Ba₃Al₂ZrO₈ (P-3m1) by r²SCAN -> main component Vzz of the EFG tensor at Al -3.07 ×10²¹ V/m², ηQ(Al) 0.00, Al quadrupolar coupling magnitude 10.9 MHz, max. NQR freq. (Al) 3.26 MHz, main component Vzz of the EFG tensor at Zr -2.12 ×10²¹ V/m², ηQ(Zr) 0.00
UOF₄ (uranium oxytetrafluoride) (R3m) by r²SCAN -> mean atomic volume 16.2 Å³/atom; vs measured: volume = 15.56 Å³/atom (diffraction)
Cu2CdSnTe2Se2 (Fmm2) by HSE -> calculated Eg^dir 0.49 eV, calculated band-gap energy (incl. SOC) 0.37 eV, calculated minimum vertical band gap in the presence of SOC 0.37 eV
KLaHgBr₆ (P-31c) by r2SCAN+rVV10 -> La quadrupolar coupling magnitude 3.75 MHz, max. NQR freq. (La) 0.804 MHz, main component Vzz of the EFG tensor at Br 15.1 ×10²¹ V/m², ηQ(Br) 0.72, Br quadrupolar coupling magnitude 113 MHz, max. NQR freq. (Br) 61.1 MHz
NbCoNi₄ (F-43m) by r²SCAN -> single-crystal elastic constant C11 354 GPa, single-crystal elastic constant C12 158 GPa, single-crystal elastic constant C44 134 GPa
TaTeS (P2₁/m) by r2SCAN+rVV10 -> number of 5d electrons per tantalum atom in filled states 4.0, occupied Ta 5d band centre relative to EF -2.98 eV, number of 5s electrons per tellurium atom in filled states 1.8, occupied Te 5s band centre relative to EF -11.18 eV, number of 5p electrons per tellurium atom in filled states 4.2, occupied Te 5p band centre relative to EF -2.72 eV
Ti₄CuAu (P4/mmm) by r²SCAN -> mean Bader charge on copper atoms -1.22 e, mean Bader charge on gold atoms -1.31 e
MgCrTeO₆ (P-31c) by r²SCAN -> g(EF) 0.26 per eV per atom
Sr₂GeAs₂ (P2₁/c) by r2SCAN+rVV10 -> single-crystal elastic constant C46 -5.7 GPa
TiP₃TeO₁₂ (R3c) by r²SCAN -> g(EF) 0.086 per eV per atom
Cu₅Au₅Zn₂ (C2/m) by r²SCAN -> number of 3d electrons per copper atom in filled states 9.8, occupied Cu 3d band centre relative to EF -2.71 eV, number of 5d electrons per gold atom in filled states 9.8, occupied Au 5d band centre relative to EF -5.03 eV, number of 3d electrons per zinc atom in filled states 10, occupied Zn 3d band centre relative to EF -7.78 eV
V₃WCr₂ (P4/mmm) by r²SCAN -> bulk resistivity times mean free path along the axis where the product is largest 21.5 ×10⁻¹⁶ Ω m²
Rb2Pb2Ge2O7 (P-3m1) by r²SCAN -> density of states effective mass for electrons 1.0 m_0, 300 K effective density of conduction-band states NC 2.6e+19 per cm³, energy separation between the two lowest conduction bands 1.60 eV, effective mass (holes) 3.5 m_0, valence-band density-of-states effective mass 9.9 m_0, effective density of states in the valence band at 300 K 7.8e+20 per cm³
PuPd₆Hg (P4/mmm) by r²SCAN -> bare plasma frequency ωpl 3.71 eV, root-mean-square Fermi velocity 5.19 ×10⁵ m/s, ρ·λ 19.8 ×10⁻¹⁶ Ω m², min. plasma freq. 2.93 eV, max. plasma freq. 4.05 eV, ρ0λ along the best axis 16.8 ×10⁻¹⁶ Ω m²
Na₂CeMnS₄ (Imma) by r²SCAN -> largest spin magnetic moment in an atom-centered sphere 4.37 μB, energy difference E_non-AM − EAM between the most stable non-altermagnetic and altermagnetic orders -4.4 meV per magnetic atom
Np₂PuO₆ (Immm) by r2SCAN+U -> largest spin magnetic moment in an atom-centered sphere 3.66 μB
Pd₂CuAl (P4/mmm) by r²SCAN -> ε′(633 nm) -8.0, optical dielectric constant (imaginary part, 633 nm) 14
La₂CSe (R-3m) by r²SCAN -> position of the reflectivity dip 520 nm, reflectivity at the bottom of the spectral dip 23 %
Ba₃MoN₃ (P6₃/m) by r2SCAN+rVV10 -> single-crystal elastic constant C11 69.2 GPa, single-crystal elastic constant C12 19.7 GPa, single-crystal elastic constant C13 38.0 GPa, single-crystal elastic constant C33 100 GPa, single-crystal elastic constant C44 25.4 GPa
Sc₆CO₂N₂ (C2/m) by r²SCAN -> electron population outside the atomic regions per formula unit 0.63
Ti2Cu (I4/mmm) by r²SCAN -> bulk elastic modulus 134 GPa
Zr₃Co₂IrGa₃ (P-62m) by r²SCAN -> mean atomic volume 16.1 Å³/atom
cubic barium zirconate by r²SCAN -> main component Vzz of the EFG tensor at Ba 0.00 ×10²¹ V/m², main component Vzz of the EFG tensor at Zr 0.00 ×10²¹ V/m², main component Vzz of the EFG tensor at O -1.07 ×10²¹ V/m², ηQ(O) 0.00, O quadrupolar coupling magnitude 0.665 MHz, max. NQR freq. (O) 0.200 MHz
LaYAgAu (F-43m) by r²SCAN -> number of 5d electrons per lanthanum atom in filled states 2.5, occupied La 5d band centre relative to EF -2.22 eV, number of 4f electrons per lanthanum atom in filled states 0.2, occupied La 4f band centre relative to EF -2.03 eV, number of 4d electrons per yttrium atom in filled states 1.9, occupied Y 4d band centre relative to EF -2.13 eV
TlBa5I4 (I4/m) by r2SCAN+rVV10 -> formation energy per atom -1.43 eV atom⁻¹
YRuIrP₂ (I-4m2) by r²SCAN -> average Bader volume of Y 14.0 Å3, average Bader volume of Ru 15.7 Å3, average Bader volume of Ir 18.1 Å3, average Bader volume of P 14.8 Å3
NiPt₂Cu₂ (C2/m) by r²SCAN -> formation energy per atom -0.11 eV atom⁻¹
CuTi₂S₄ (R-3m) by r²SCAN -> ε2 at 3 eV excluding the intraband (Drude) term 7.1, ε2 at 5 eV excluding the intraband (Drude) term 7.6
RbCuMnTe₂ (I-4m2) by r2SCAN+rVV10 shifted to the HSE06 gap -> calculated absorption threshold measured from the band-gap energy 0.17 eV, threshold energy for direct absorption of 10 per micrometer 3.00 eV, α at 589 nm (direct transitions only) 0.00 per μm, photovoltaic efficiency limit of a 0.5 μm film from direct optical transitions 9.3 %
Sr₂InSi₂ (P4/mbm) by r²SCAN -> small-sphere absorption in water over the 400–700 nm range 17 μm²/μm³, small-sphere absorption in water over the 700–1350 nm range 7.3 μm²/μm³
CuIrF₆ (P-1) by r2SCAN+U -> energy above the ground-state hull 0.0 meV atom⁻¹, crystal density 6.27 g/cm³, DFT+SOC formation energy -1.777 eV atom⁻¹
NaAu₂Ga₄ (Pnma) by r²SCAN -> PDOS(EF) of gold 5d orbitals per eV per atom of Au 0.072, PDOS(EF) of gallium 4s orbitals per eV per atom of Ga 0.063, PDOS(EF) of gallium 4p orbitals per eV per atom of Ga 0.27